First-principles data

In the lab, SiO2 (P42/mnm) shows an optical gap of 8.75 eV (single crystal, 290 K, optical absorption threshold). r²SCAN gives SiO2 (I41/amd) a theoretical smallest direct gap of 7.941 eV.